Simulation summary

Formula	Symmetry	Case	Method	Remark	Result	experiment
Ag3TiRh4	P4/mmm	-	PBEsol	-	E_form 0.0 eV/atom	-
Cu3Sc2AlO6	C2/m	-	r2SCAN	doubtful	directionally averaged hole effective mass (harmonic mean) 2.852 m_0	-
ordered Ti0.75Hf0.25Al2	P3m1	-	r2SCAN	-	calculated density 4.612 g/cm^3; average nearest-neighbor distance 2.687 angstrom; a-axis length 5.145 angstrom; cell parameter along the c axis 8.448 angstrom; ⟨dNN⟩ (Ti site, 16-fold coordination) 3.049 angstrom	-
BaPdO3	P63mc	+1.2% uniaxial strain along [11-20]	r2SCAN+D3(BJ)-ATM+SOC	-	V/N 15 Å³ per atom	-
Na2LaO6I	R-3	-1% biaxial strain in the (11-20) plane	PBEsol	without LO-TO splitting	ω_max(Γ) 737 cm^-1	-
Sr6AlFeO2	Fm-3m	-1% uniaxial strain along [111]	LDA	-	net magnetic moment μ 0.2 μB per atom	-
WMo3S8	P-6m2	-	rVV10	-	lowest q = 0 optical phonon frequency ν_opt (minus sign if imaginary) 18.48 cm^-1	-
AlCoF6	R-3	-	MACE-MPA-0 (machine-learned potential)	without LO-TO splitting	ω_max(Γ) 595 cm^-1	-
BaSe3	P-421m	at 1 GPa	ωB97X	-	calculated Eg^dir 6.732 eV	BaSe3 (P-421m) at ambient pressure: smallest direct gap = 1.7 eV (powder, optical absorption edge)
α-O	C2/m	-	PBEsol+D3(BJ)	-	lowest q = 0 optical phonon frequency ν_opt (minus sign if imaginary) 77.28 cm^-1	-
ZrVPb	I4/mmm	-	PBEsol+DMFT	-	calculated energy gap 0.0 eV	-
Y4C3	I-43d	-	PBEsol	-	conduction-band effective mass 0.12 m_0	-